DFT results

PET-OMAD-S (machine-learned potential) run on VRh (space group P4/mmm) finished: mean atomic volume = 13.2 A^3/atom; vs expt.: volume = 13.58 Å³/atom (diffraction)
GGA-PBEsol run on CrNiF6 (space group R-3), (0001)-plane biaxial strain: -2% finished: net magnetization = 0.00 Bohr magnetons per atom
r²SCAN run on MgCrO3 (space group Cmcm) finished: mean atomic volume = 13.8 A^3/atom
r²SCAN run on KBaP (space group F-43m) finished: ΔE_f = -0.88 eV per atom
HSE06+D3(BJ) run on C23H11F5O2S2 (space group P-1), at 1 GPa finished: lowest zone-centre optic mode frequency (negative when imaginary) = 37.16 cm-1
r²SCAN run on PdAu5Zn4 (space group Cmmm), lattice parameters set to PdAu5Cu4 values finished: avg. NN distance r_NN = 2.669 Å, mean bond length between the Zn site and its 12 nearest neighbours = 2.726 Å
MACE-MPA-0 (machine-learned potential) run on BaIrRhO6 (space group P312), P = 4 GPa finished: mean atomic volume = 15.0 A^3/atom
r²SCAN run on SnHgZn2Te2Se2 (space group P1) finished: direction-averaged hole mass m_h (harmonic mean) = 0.582 m_e
HSE run on Li2ZnBr2I2 (space group P1), uniaxial [010] strain of -1% finished: a-axis length = 5.990 Å, b-axis lattice constant = 6.004 Å, length of lattice vector c = 7.411 Å, density ρ = 3.671 g/cm3, avg. NN distance r_NN = 2.526 Å, minimum distance from Br to its nearest neighbors = 2.456 Å
HSE run on Ga3Al3P4Sb2 (space group P3m1), lattice parameters set to Ga3Al3P4As2 values finished: avg. NN distance r_NN = 2.348 Å, mean bond length between the Sb site and its 4 nearest neighbours = 2.514 Å
GFN1-xTB (tight binding) run on HfTi3Se8 (space group C2/m), at 0.5 GPa (remark: doubtful: it relaxed to a cell whose proportions differ from the given one's by over 8%) finished: theoretical VBM–CBM gap = 0.00 eV
WC run on Sr3NbN3 (space group Cmcm) (remark: doubtful: it includes the strain energy of another functional's geometry) finished: ΔE_f = -0.96 eV per atom